{"compound": "tetragonal CsTlSnBr6", "space_group": "P42/mmc", "method": "HSEsol", "formation energy from the elements [eV/atom]": -1.10}
{"compound": "tetragonal UCu2Si2", "space_group": "I4/mmm", "method": "PBE", "volume [Å³ per atom]": 15.8, "experimental value": "volume = 15.75 Å³/atom (diffraction)"}
{"compound": "cubic K2Sn2O3", "method": "r2SCAN", "formation energy from the elements [eV/atom]": -1.59}
{"compound": "CuInTe2", "space_group": "I-42d", "method": "r2SCAN", "volume [Å³ per atom]": 30.3, "experimental value": "volume = 29.33 Å³/atom (diffraction)"}
{"compound": "Cs4VP2F2", "space_group": "I4/mmm", "method": "r2SCAN", "formation energy from the elements [eV/atom]": -1.61}
{"compound": "SrCrMoO7", "space_group": "C2/m", "method": "r2SCAN", "volume [Å³ per atom]": 16.9}
{"compound": "hexagonal TbRh3B2", "space_group": "P6/mmm", "method": "PBE", "formation energy from the elements [eV/atom]": -0.71}
{"compound": "3R-molybdenum disulphide", "space_group": "R3m", "method": "G₀W₀@r2SCAN", "minimum over k of Ec(k) − Ev(k) in r2SCAN-based G0W0 [eV]": 2.11, "minimum direct gap minus fundamental gap from G0W0 on top of r2SCAN [eV]": 0.71}
{"compound": "monoclinic ScZr2Si3", "space_group": "P21/m", "method": "PBE", "volume [Å³ per atom]": 17.9}
{"compound": "rhombohedral Cs3Sn3Bi", "space_group": "R3m", "method": "r2SCAN+rVV10", "calculated Eg [eV]": 1.08}
{"compound": "trigonal Ti2Cl", "space_group": "P-3m1", "method": "rev-vdW-DF2", "density ρ [g/cm3]": 4.02, "ΔE vs. competing phases [meV per atom]": 89, "electronic DOS g(EF) [per eV per atom]": 1.02}
{"compound": "orthorhombic LiBaN", "space_group": "Pnma", "method": "r2SCAN", "net magnetization [μB per atom]": 0.00}
{"compound": "rhombohedral Nb3C", "space_group": "R-3c", "system": "spin-unpolarized", "method": "r2SCAN", "volume [Å³ per atom]": 15.4}
{"compound": "KFeF4", "space_group": "Pm", "method": "PBE", "density ρ [g/cm3]": 3.00, "ΔE vs. competing phases [meV per atom]": 54, "E_coh per atom [eV/atom]": 4.15}
{"compound": "Cs2AgIrF6", "space_group": "Fm-3m", "method": "HSE06", "calculated Eg [eV]": 3.58}
{"compound": "K2PbCr2O8", "space_group": "R-3m", "method": "r2SCAN", "net magnetization [μB per atom]": 0.00}
{"compound": "tetragonal Ti3Fe9Si4", "space_group": "I4/mmm", "method": "r2SCAN", "highest magnetic moment on any atom [μ_B]": 2.92, "spontaneous magnetization [T]": 0.26, "absolute DOS spin polarization at EF [%]": 100, "min(E_non-FM) − EFM [meV per magnetic atom]": 7}
{"compound": "trigonal LiCrPb6S2", "space_group": "P3m1", "method": "PBEsol", "formation energy from the elements [eV/atom]": -0.37}
{"compound": "CsNaCrF6", "space_group": "F-43m", "method": "r2SCAN+U", "remark": "the magnetic order is undecided", "net magnetization [μB per atom]": 0.22}
{"compound": "hexagonal Ba3FeN3", "space_group": "P63/m", "method": "HSE06", "calculated minimum direct energy gap [eV]": 0.44}
{"compound": "KAlO2", "space_group": "P212121", "method": "r2SCAN", "density ρ [g/cm3]": 2.85, "ΔE vs. competing phases [meV per atom]": -147, "E_coh per atom [eV/atom]": 5.34}
{"compound": "hexagonal GdGa2", "space_group": "P6/mmm", "method": "PBE", "K0 [GPa]": 69}
{"compound": "rhombohedral Ba2FeTiO6", "space_group": "R-3m", "method": "r2SCAN", "net magnetization [μB per atom]": 0.00}
{"compound": "hexagonal BaCaCu", "space_group": "P63/mmc", "method": "r2SCAN", "formation energy from the elements [eV/atom]": -0.04}
{"compound": "hexagonal Pd6Al2B", "space_group": "P-62m", "method": "r2SCAN", "calculated Eg [eV]": 0.00}
{"compound": "orthorhombic Li13Cr5O18", "space_group": "Fddd", "method": "r2SCAN+U+rVV10", "density ρ [g/cm3]": 3.62, "ΔE vs. competing phases [meV per atom]": 51}
{"compound": "rhombohedral NaTlO2", "space_group": "R-3m", "method": "r2SCANh", "formation energy from the elements [eV/atom]": -1.19}
{"compound": "GdBiO4", "space_group": "I41/a", "method": "r2SCAN+rVV10", "highest magnetic moment on any atom [μ_B]": 6.87, "spontaneous magnetization [T]": 0.00, "min(E_non-FM) − EFM [meV per magnetic atom]": -1}
{"compound": "trigonal Sr2CaF6", "space_group": "P-3m1", "method": "r2SCAN", "calculated Eg [eV]": 7.53}
{"compound": "Cs3BiO4", "space_group": "I-42m", "method": "r2SCAN+rVV10", "first-step weight loss due to O2 release [%]": 2.4}
{"compound": "CsSn", "space_group": "I41/a", "method": "r2SCAN", "net magnetization [μB per atom]": 0.00}
{"compound": "orthorhombic vanadium(III) oxyfluoride (VOF)", "space_group": "Pnma", "method": "r2SCAN", "highest magnetic moment on any atom [μ_B]": 1.52, "spontaneous magnetization [T]": 0.66, "min(E_non-FM) − EFM [meV per magnetic atom]": 4}